Calculations on TiRu3Ge2 (P-3m1) with revTPSS yield an atomic volume of 14 Å3/atom.
Calculations on TaW3 (Pm-3n) with r²SCAN yield a density of 18.23 g/cm^3, an energy above the lowest-energy combination of other phases of 222 meV atom⁻¹, a cohesive energy of 7.84 eV per atom and an electronic density of states at the Fermi level N(EF) of 0.74 per eV per atom.
With NEVPT2, we obtain for Zn38PdO40 (P3m1) a d–d excitation energy to the ³T_2(F) state of nickel(II) of 0.85 eV.
Calculations on Co2GeSe (Pmn21) with r2SCAN+rVV10 yield a largest site-resolved magnetic moment of 1.08 μ_B, a magnetization of 0.00 T, a magnitude of the spin polarisation of the Fermi-level density of states of 0.00 % and a magnetic energy difference ΔE = E_other − EFM (lowest-energy other order) of -40 meV per magnetic atom.
Calculations on the (110) facet of α-BaCu2Se2 with r²SCAN yield a surface energy of 0.6 J/m2.
Calculations on SiSF2 (Amm2) with r2SCAN+rVV10 yield a G-modulus of 13 GPa and a modulus of elasticity in tension of 32 GPa.
With r²SCAN, we obtain for Co19Ir5 (R-3m) a largest site-resolved magnetic moment of 2.02 μ_B, a magnetization of 0.00 T, a magnitude of the spin polarisation of the Fermi-level density of states of 0.00 % and a magnetic energy difference ΔE = E_other − EFM (lowest-energy other order) of -5 meV per magnetic atom.
With r2SCAN+rVV10, we obtain for GaCrS3 (P3c1) an atomic volume of 20 Å3/atom.
With r2SCAN+rVV10, we obtain for K7Sc8SbSe18 (C2/m) a magnetization M of 0.0 μ_B/atom.
With HSE06, we obtain for GeO (germanium monoxide) (P212121) a calculated band gap of 1.7 eV.
With a search for hops corrected in HSE06 (with a learned potential, which alone relaxed some or all structures), we obtain for orthorhombic NaTaO3 (Pnma) (ion: O, by: vacancy, directions: 1) (remark: here with no correction for the supercell's size) a V_O hopping barrier E_mig for the easiest percolating pathway at the HSE06 level of 0.51 eV.
With r2SCAN+rVV10, we obtain for KZr2Se3S (Cmcm) an atomic volume of 29 Å3/atom.
Calculations on ScSiTeSe2 (P-1) with r2SCAN+rVV10 yield a density of 4.47 g/cm^3, an energy above the lowest-energy combination of other phases of 24 meV atom⁻¹ and a cohesive energy of 4.46 eV per atom.
With r2SCANh, we obtain for Zn16RuSi15N32 (P1) a calculated band gap of 2.3 eV.
Calculations on the (112) surface of Ag2PbBeS4 (I-4) with r2SCAN+rVV10 (remark: may be polar) yield a surface energy of 0.5 J/m2.
Calculations on Zn4Ga7O4N7HF (Pm) with HSE06+D3 yield a calculated minimum vertical gap between the valence and conduction bands of 2.30 eV, a calculated band gap with SOC of 2.29 eV, a density of 5.79 g/cm^3 and an energy above the lowest-energy combination of other phases of 19 meV atom⁻¹.
With r²SCAN, we obtain for Li4Ca3AlPN6 (Cm) an atomic volume of 11 Å3/atom.
With r2SCAN+U, we obtain for Mg13Mn14O42 (R-3) a G-modulus of 87 GPa and a modulus of elasticity in tension of 222 GPa.
With r²SCAN, we obtain for the (10-1) facet of Hf5TaC6 (C2/m) an electron work function of 3.7 eV.
Calculations on the (111) facet of Al2CO (aluminum monoxycarbide) (I-42d) with r²SCAN (remark: may be polar) yield a surface energy of 2.3 J/m2.
Calculations on CuS (copper(II) sulfide) (R-3m) (spin polarisation off) with r²SCAN yield an atomic volume of 17 Å3/atom. Experimentally, CuS (P63/mmc) has a volume of 16.96 Å³/atom (295 K, diffraction).
Calculations on KCuS (Cmcm) with r2SCAN+rVV10 yield an atomic volume of 24 Å3/atom.
With r2SCAN+rVV10, we obtain for CaPtSc6I12 (R-3) an atomic volume of 33 Å3/atom.
Calculations on Pr3Y2Pt3 (P63/mcm) with r²SCAN yield an E_f of -1.0 eV per atom.